DFT results

Crystal; Space group; System; experiment; Method; Remark; Result
potassium lithium scandium bromide (K2LiScBr6); P4/mbm; -; -; r2SCAN+rVV10; -; "onset energy of strong light absorption (abs. coeff. 10/μm) 3.307 eV; reflectance at 589 nm 11.06 %; n(589 nm) 1.997; imaginary part of the refractive index at 589 nm 0.000; n(193 nm) 2.064; imaginary part of the refractive index at 193 nm 0.395"
Hf2ZrSiO8; P-42m; -; -; DFT (PBEsol); -; "onset energy of strong light absorption (abs. coeff. 10/μm) 5.273 eV; reflectance at 589 nm 14.33 %; n(589 nm) 2.218; imaginary part of the refractive index at 589 nm 0.000; n(193 nm) 2.634"
rhombohedral S; -; (11-20) in-plane biaxial strain of -2.25%; unstrained S (orthorhombic, Fddd): refractive index 2.04 (at 589 nm, anisotropic crystal); HSE06+D3; -; "onset energy of strong light absorption (abs. coeff. 10/μm) 4.303 eV; reflectance at 589 nm 14.43 %; n(589 nm) 2.225; imaginary part of the refractive index at 589 nm 0.000; n(193 nm) 2.053; imaginary part of the refractive index at 193 nm 0.917"
bismuth telluride (Bi2Te3); P21/m; -; Bi2Te3 (R-3m): refractive index 9.2; PBEsol0; -; "onset energy of strong light absorption (abs. coeff. 10/μm) 2.162 eV; reflectance at 589 nm 50.10 %; n(589 nm) 5.839; imaginary part of the refractive index at 589 nm 0.185; n(193 nm) 0.762; imaginary part of the refractive index at 193 nm 1.438"
β-MoSi2; -; -1.5% uniaxial strain parallel to [11-20]; unstrained MoSi2 (C11b, I4/mmm): refractive index 4.744 (single crystal, at 619.9 nm, in the basal plane, ellipsometry); mTASK; -; "onset energy of strong light absorption (abs. coeff. 10/μm) 1.569 eV; reflectance at 589 nm 52.47 %; n(589 nm) 5.827; imaginary part of the refractive index at 589 nm 1.560; n(193 nm) 3.134; imaginary part of the refractive index at 193 nm 3.444"
Y2TaNbO8; P2; -; -; r2SCAN meta-GGA; -; "onset energy of strong light absorption (abs. coeff. 10/μm) 4.783 eV; reflectance at 589 nm 14.30 %; n(589 nm) 2.216; imaginary part of the refractive index at 589 nm 0.000; n(193 nm) 2.409"
AgBaPO4; I-4; -; -; B3LYP; -; "onset energy of strong light absorption (abs. coeff. 10/μm) 7.478 eV; reflectance at 589 nm 5.449 %; n(589 nm) 1.609; imaginary part of the refractive index at 589 nm 0.000; n(193 nm) 1.828; imaginary part of the refractive index at 193 nm 0.089"
MoW2S2Se2Te2; P3m1; (0001) in-plane biaxial strain of -1.5%; -; HSE06+D3(BJ); -; "onset energy of strong light absorption (abs. coeff. 10/μm) 1.547 eV; reflectance at 589 nm 38.29 %; n(589 nm) 4.113; imaginary part of the refractive index at 589 nm 0.719; n(193 nm) 2.022; imaginary part of the refractive index at 193 nm 2.329"
Mg3SSe2; Immm; -; -; DFT (PBEsol); -; "onset energy of strong light absorption (abs. coeff. 10/μm) 3.823 eV; reflectance at 589 nm 22.49 %; n(589 nm) 2.804; imaginary part of the refractive index at 589 nm 0.000; n(193 nm) 2.194; imaginary part of the refractive index at 193 nm 2.076"
Ta2AlLuN4O2; Fmm2; -; -; HSE06 hybrid DFT; -; "onset energy of strong light absorption (abs. coeff. 10/μm) 2.539 eV; reflectance at 589 nm 26.70 %; n(589 nm) 3.121; imaginary part of the refractive index at 589 nm 0.218; n(193 nm) 2.268; imaginary part of the refractive index at 193 nm 1.796"
barium ruthenium oxide (BaRuO4); I41/amd; -; -; HSE06 hybrid DFT; -; "onset energy of strong light absorption (abs. coeff. 10/μm) 4.394 eV; reflectance at 589 nm 11.17 %; n(589 nm) 2.004; imaginary part of the refractive index at 589 nm 0.000; n(193 nm) 2.310; imaginary part of the refractive index at 193 nm 0.787"
Ba2KO6I; R-3; -; -; r2SCAN meta-GGA; -; "onset energy of strong light absorption (abs. coeff. 10/μm) 5.210 eV; reflectance at 589 nm 9.570 %; n(589 nm) 1.896; imaginary part of the refractive index at 589 nm 0.000; n(193 nm) 2.305; imaginary part of the refractive index at 193 nm 0.170"
GeSe2; P41212; sheared by +4.5% between the [100] and [001] axes; unstrained GeSe2 (phase not stated): refractive index 2.83 (at 589 nm, middle principal value); HSE06 hybrid DFT; -; "onset energy of strong light absorption (abs. coeff. 10/μm) 2.687 eV; reflectance at 589 nm 25.16 %; n(589 nm) 3.013; imaginary part of the refractive index at 589 nm 0.000; n(193 nm) 1.995; imaginary part of the refractive index at 193 nm 1.784"
strontium calcium molybdenum nitride (SrCa2MoN4); Pmn21; -; -; DFT (PBEsol); -; "onset energy of strong light absorption (abs. coeff. 10/μm) 3.079 eV; imaginary part of the refractive index at 589 nm 0.000"
ruthenium oxide (RuO4); C2/c; uniaxial strain ∥ [100]: +1.5%, transverse dimensions constant; -; HSE06+D3(BJ); -; "onset energy of strong light absorption (abs. coeff. 10/μm) 3.694 eV; reflectance at 589 nm 17.91 %; n(589 nm) 2.467; imaginary part of the refractive index at 589 nm 0.000; n(193 nm) 2.823; imaginary part of the refractive index at 193 nm 1.320"
PtN2O2; R-3m; +1.2% uniaxial strain parallel to [1-100]; -; r2SCAN+D3(BJ); -; "onset energy of strong light absorption (abs. coeff. 10/μm) 2.528 eV; reflectance at 589 nm 20.73 %; n(589 nm) 2.672; imaginary part of the refractive index at 589 nm 0.000; n(193 nm) 1.765; imaginary part of the refractive index at 193 nm 1.105"
silver phosphide (Ag3P11); Cm; (100) in-plane biaxial strain of -1%; -; HSE06 hybrid DFT; -; "onset energy of strong light absorption (abs. coeff. 10/μm) 2.374 eV; reflectance at 589 nm 34.55 %; n(589 nm) 3.844; imaginary part of the refractive index at 589 nm 0.166; n(193 nm) 1.936; imaginary part of the refractive index at 193 nm 2.332"
SrCu3InS4; Ama2; -; -; r2SCANh; -; "onset energy of strong light absorption (abs. coeff. 10/μm) 2.823 eV; reflectance at 589 nm 23.68 %; n(589 nm) 2.893; imaginary part of the refractive index at 589 nm 0.079; n(193 nm) 2.474; imaginary part of the refractive index at 193 nm 1.607"
cubic Ag3PO4; -; -0.8% uniaxial strain parallel to [001]; unstrained Ag3PO4 (P-43n): refractive index 1.975 (powder, at 589 nm, grain immersion in index oils); HSE06 hybrid DFT; -; "onset energy of strong light absorption (abs. coeff. 10/μm) 5.188 eV; reflectance at 589 nm 8.693 %; n(589 nm) 1.836; imaginary part of the refractive index at 589 nm 0.008; n(193 nm) 2.170; imaginary part of the refractive index at 193 nm 0.452"
rubidium cobalt hydride (Rb3CoH6); Fm-3m; (111) in-plane biaxial strain of -1.2%; -; HSE06 hybrid DFT; -; "onset energy of strong light absorption (abs. coeff. 10/μm) 5.280 eV; reflectance at 589 nm 8.330 %; n(589 nm) 1.811; imaginary part of the refractive index at 589 nm 0.000; n(193 nm) 1.935; imaginary part of the refractive index at 193 nm 1.163"
Si4Ge3Sn; Cmm2; -; -; HSE06 hybrid DFT; -; "onset energy of strong light absorption (abs. coeff. 10/μm) 2.227 eV; reflectance at 589 nm 39.89 %; n(589 nm) 4.408; n(193 nm) 1.117; imaginary part of the refractive index at 193 nm 2.848"
thortveitite-type Mg2As2O7; -; uniaxial strain ∥ [010]: +2%, transverse dimensions constant; -; PBEsol0; -; "onset energy of strong light absorption (abs. coeff. 10/μm) 7.045 eV; reflectance at 589 nm 6.255 %; n(589 nm) 1.667; imaginary part of the refractive index at 589 nm 0.000; n(193 nm) 1.924; imaginary part of the refractive index at 193 nm 0.048"
molybdenum tungsten selenide (Mo3WSe12); Cm; -; -; HSE06 hybrid DFT; -; "onset energy of strong light absorption (abs. coeff. 10/μm) 1.398 eV; reflectance at 589 nm 44.39 %; n(589 nm) 4.069; imaginary part of the refractive index at 589 nm 1.890; n(193 nm) 1.350; imaginary part of the refractive index at 193 nm 1.547"
potassium iron fluoride (KFeF6); R-3; keeping the KOsF6 lattice; -; HSE06 hybrid DFT; doubtful: the result may have an error that comes from the set-up or the analysis; "onset energy of strong light absorption (abs. coeff. 10/μm) 3.998 eV; reflectance at 589 nm 7.002 %; n(589 nm) 1.720; imaginary part of the refractive index at 589 nm 0.000; n(193 nm) 1.672; imaginary part of the refractive index at 193 nm 0.500"